With CHGNet 0.3.0+D3(BJ) (machine-learned potential), we obtain for Sn2GeSe6 (C2/m, No. 12) (+1.2% (001) biaxial strain) a volume of 24 Å³ per atom.
Calculations on Y3Si6N11 (P4bm) (at 3 GPa) with DFT (r2SCAN) yield a volume of 12 Å³ per atom.
With DFT (r2SCAN), we obtain for stannite CZTSe (-0.8% [100] uniaxial strain) a volume of 23 Å³ per atom. When unstrained Cu2ZnSnSe4 (I-42m) is measured, the volume is 22.93 Å³/atom (diffraction).
Calculations on wurtzite Si0.5Ge0.5 (P6_3mc, No. 186) (-1.6% (0001) biaxial strain) with Tersoff (force field) yield a volume of 21 Å³ per atom.
With DFT-PBE, we obtain for Ni3SO6 (R3, No. 146) (spins antiparallel between neighbouring (10-10) planes) a volume of 10 Å³ per atom.
Calculations on InBiS2 (P3m1, No. 156) (at a pressure of 4.5 GPa) with DFT (LDA) yield a volume of 27 Å³ per atom.
Calculations on Zr2TaTiSi4 (Pm, No. 6) with DFT-PBEsol yield a volume of 16 Å³ per atom.
With SevenNet-l3i5 (machine-learned potential), we obtain for TaSbSe5 (Cmcm, No. 63) a volume of 44 Å³ per atom.
With PET-OMat-S (machine-learned potential), we obtain for NbTiO4 (Cmmm, No. 65) a volume of 11 Å³ per atom.
Calculations on ScTiN2 (Pmmn, No. 59) with RPBE yield a volume of 11 Å³ per atom.
With PET-MAD-S 1.6 (machine-learned potential), we obtain for Ir3Ge7 (Im-3m) (+0.5% uniaxial strain along [001]) a volume of 17 Å³ per atom.
Calculations on ZnSiN2 (P3m1) (at 5 GPa) with DFT-PBEsol yield a volume of 10 Å³ per atom.
Calculations on niobium carbide (P-6m2, No. 187) with DFT (LDA) yield a volume of 11 Å³ per atom. When NbC (Fm-3m) is measured, the volume is 11.16 Å³/atom (diffraction).
Calculations on Ti2NbW3Al10 (P4mm, No. 99) with DFT (LDA) yield a volume of 15 Å³ per atom.
Calculations on Ag6InSn (P4/mmm) (+2% biaxial strain in the (001) plane) with DFT (LDA) yield a volume of 17 Å³ per atom.
Calculations on MoReS4 (P-6m2, No. 187) with DFT (LDA) yield a volume of 17 Å³ per atom.
Calculations on Ta3VO10 (Pm, No. 6) (-0.8% (001) biaxial strain) with DFT-PBE yield a volume of 14 Å³ per atom.
Calculations on CoGaO3 (Cmcm) with PBE+U yield a volume of 10 Å³ per atom.
Calculations on BaAl4 (I4/mmm) with DFT-PBEsol yield a volume of 23 Å³ per atom.
Calculations on B2 AuCd (Pm-3m, No. 221) with DFT (LDA) yield a volume of 18 Å³ per atom. When it is measured, the volume is 18.30 Å³/atom (diffraction).
Calculations on titanium dioxide (P4_2/nmc, No. 137) with SevenNet-0 (machine-learned potential) yield a volume of 10 Å³ per atom. Measurements on TiO2 (P42/mnm) find a volume of 10.38 Å³/atom (diffraction).
Calculations on HgSnMgO3 (Pmm2, No. 25) (at a pressure of 12 GPa) with MACE-MPA-0 (machine-learned potential) yield a volume of 13 Å³ per atom.
Calculations on Li2Pt (P6_3/mmc, No. 194) with optB88-vdW yield a volume of 14 Å³ per atom. Measurements on Li2Pt (P6/mmm) find a volume of 13.46 Å³/atom (diffraction).
With MACE-MPA-0 (machine-learned potential), we obtain for Hf5C2N3 (R-3m, No. 166) (-1.2% (0001) biaxial strain) a volume of 12 Å³ per atom.
Calculations on BaSrZn2Ge2 (P-6m2) with MACE-MPA-0 (machine-learned potential) yield a volume of 27 Å³ per atom.
With DFT (LDA), we obtain for AuAl (R-3m, No. 166) a volume of 16 Å³ per atom.
With DFT (r2SCAN), we obtain for ordered Mg3P0.5As1.5 (R-3m, No. 166) a volume of 23 Å³ per atom.
With DFT-PBEsol, we obtain for MgTe (F-43m) a volume of 33 Å³ per atom. Experimentally, MgTe (P63mc) has a volume of 33.00 Å³/atom (diffraction).
With DFT-PBE, we obtain for Sr2TiSnO6 (P4/mmm) a volume of 13 Å³ per atom.
Calculations on CdZn2S3 (R3) with PET-MAD-S 1.6 (machine-learned potential) yield a volume of 21 Å³ per atom.
With DFT-PBE, we obtain for VZn3 (Pm-3m, No. 221) a volume of 14 Å³ per atom. As measured, it has a volume of 14.24 Å³/atom (diffraction).
Calculations on BSbO4 (P3121) with DFT-PBE yield a volume of 12 Å³ per atom.